Calculated properties

[optB86b-vdW] FePdSi2 (001) (space group P21), slab thickness = 9.3 Å (remark: doubtful): calculated band gap = 0.00 eV
[HSE06@PBE] monoclinic AlNbO4 (space group C2/m), (100) surface, 5.8 Å film: calculated band gap = 5.80 eV
[HSE06 hybrid DFT] CuGaSSe (010) (space group Cc), slab thickness = 11.5 Å: calculated band gap = 2.29 eV [observed: bulk CuGaSSe (I-42d): band gap = 2.08 eV (experimental value quoted from Samanta)]
[DFT (PBEsol)] RuNiGaAl (110) (space group P4mm), slab thickness = 6.3 Å: calculated band gap = 0.00 eV
[GW (G0W0 from PBE)] S (space group P3121): calculated band gap = 3.09 eV [observed: S (Fddd): band gap = 2.65 eV (298 K)]
[HSE06@PBE] orthorhombic GeSe, 2D sheet, 2 monolayers: calculated band gap = 1.42 eV [observed: GeSe (Pnma): band gap = 1.26 eV (nanostructure, 4 layers, diffuse reflectance)]
[DFT-LDA] PbI2 (space group Cmce), 2D sheet, 3 monolayers: calculated band gap = 2.17 eV [observed: PbI2 (R-3m): band gap = 2.8 eV (film, 2 layers, scanning tunnelling spectroscopy)]
[HSE06@PBE] wurtzite GaAs (10-10) (space group P63mc), slab thickness = 10.4 Å: calculated band gap = 1.61 eV [observed: bulk GaAs (sphalerite, F-43m): band gap = 1.43 eV (at Γ)]
[HSE06 hybrid DFT] KRb3Ni2O4 (space group Amm2): calculated band gap = 3.82 eV
[HSE06 hybrid DFT] Cd2AsCl (space group R3m): calculated band gap = 0.00 eV
[HSEsol] α-SnSe (space group Pnma), sheet, 1 layer: calculated band gap = 1.35 eV [observed: SnSe (alpha phase, Pnma): band gap = 1.4 eV (few layers, film, 6 layers, 4.2 K, scanning tunneling spectroscopy)]
[revPBE] L10 PtZn (110) (space group P4/mmm), slab thickness = 10.2 Å: calculated band gap = 0.00 eV